Ba2In2O5 [Ima2] / GGA-PBE / ΔE_f -2.14 eV atom⁻¹
KNaAgI3 (potassium sodium silver iodide) [Pmm2] / GGA-PBE / ΔE_f -1.07 eV atom⁻¹
Ga2AlSb3 (gallium aluminum antimonide) [Cm], chemically ordered, Cm / AM05 (remark: doubtful: it includes the strain energy of another functional's geometry) / ΔE_f -0.13 eV atom⁻¹
LiCsClBr [R3m] / GGA-PBE / ΔE_f -1.71 eV atom⁻¹
HfZrCr4N6 (hafnium zirconium chromium nitride) [P3m1] / GGA-PBEsol / ΔE_f -0.97 eV atom⁻¹
HfTaAlC (hafnium tantalum aluminum carbide) [P-3m1] / PET-MAD-S 1.6 (machine-learned potential) / ΔE_f -0.69 eV atom⁻¹
AuNiIn [P63/mmc] / GGA-PBE (remark: doubtful: it includes the strain energy of another functional's geometry) / ΔE_f -0.06 eV atom⁻¹
Sn2Zn2GeO8 [C2/m] / GGA-PBEsol / ΔE_f -1.62 eV atom⁻¹
Ti2Al3C4 (titanium aluminum carbide) [P63/mmc] / GGA-PBEsol / ΔE_f -0.43 eV atom⁻¹
tantalum nitride [P63/mmc] / GGA-PBEsol / ΔE_f -1.12 eV atom⁻¹; vs experimental value: TaN (phase not stated): formation enthalpy -252.3 kJ/mol (298 K)
WReTe4 [P-6m2] / PET-OMat-S (machine-learned potential) (remark: doubtful: it includes the strain energy of another functional's geometry) / ΔE_f 0.06 eV atom⁻¹
Co4InGe3 [R3] / optB88-vdW (remark: doubtful: it includes the strain energy of another functional's geometry) / ΔE_f -0.03 eV atom⁻¹
TiSi [Cmmm] / r²SCAN / ΔE_f -0.53 eV atom⁻¹; vs experimental value: TiSi (Pnma): formation enthalpy -0.824 eV/atom
Pd-Zn-Pb compound Pd4ZnPb [P-6m2] / GGA-PBEsol (remark: doubtful: it includes the strain energy of another functional's geometry) / ΔE_f -0.25 eV atom⁻¹
Mg-Y-Sc-Os compound MgY4ScOs2 [R-3m] / MS2 (remark: doubtful: it includes the strain energy of another functional's geometry) / ΔE_f 0.01 eV atom⁻¹
Rb2PbO2 (rubidium lead oxide) [P212121] / r²SCAN / ΔE_f -1.36 eV atom⁻¹
rhombohedral potassium niobate / SevenNet-l3i5 (machine-learned potential) / ΔE_f -2.45 eV atom⁻¹; vs experimental value: KNbO3 (orthorhombic perovskite, Amm2): formation enthalpy -1336 kJ/mol (powder, 298 K, oxide melt solution calorimetry with thermochemical cycle)
WVC2 (tungsten vanadium carbide) [Pmm2] / GGA-PBEsol / ΔE_f -0.16 eV atom⁻¹
SnSiGe2 [P3m1] / PET-OMat-S (machine-learned potential) / ΔE_f 0.10 eV atom⁻¹
Sc-Ru-Zn compound ScRuZn2 [Fm-3m] / SevenNet-0 (machine-learned potential) / ΔE_f -0.31 eV atom⁻¹
SnSb2O6 [R3] / r2SCAN+rVV10 / ΔE_f -1.37 eV atom⁻¹
In3B5C [Amm2] / GGA-PBE / ΔE_f 0.43 eV atom⁻¹
In4P2AsSb [Cm] / LDA / ΔE_f -0.16 eV atom⁻¹
CuZn4As3 [P-6m2] / GGA-PBE / ΔE_f 0.13 eV atom⁻¹
Ga3Al2BN6 [Cm] / SevenNet-0 (machine-learned potential) / ΔE_f -0.79 eV atom⁻¹
Hf2Zr2TiO10 [R-3m] / r2SCAN+rVV10 (remark: doubtful: it includes the strain energy of another functional's geometry) / ΔE_f -3.63 eV atom⁻¹
Mo3NiC3 [Cmcm] / GGA-PBE / ΔE_f 0.20 eV atom⁻¹
ReW3S4Se4 [P3m1] / r²SCAN (remark: doubtful: it includes the strain energy of another functional's geometry) / ΔE_f -0.59 eV atom⁻¹
MgHgSe2 [P-4m2] / LDA / ΔE_f -0.70 eV atom⁻¹
Al2PAs [P3m1] / PET-OMAD-S (machine-learned potential) / ΔE_f -0.49 eV atom⁻¹
BaTi2HfO6 (barium titanium hafnium oxide) [P4/mmm] / GGA-PBEsol / ΔE_f -2.86 eV atom⁻¹
CrFeAs (chromium iron arsenide) [P-62m] / LDA (remark: not the ground state; doubtful: it includes the strain energy of another functional's geometry) / ΔE_f -0.02 eV atom⁻¹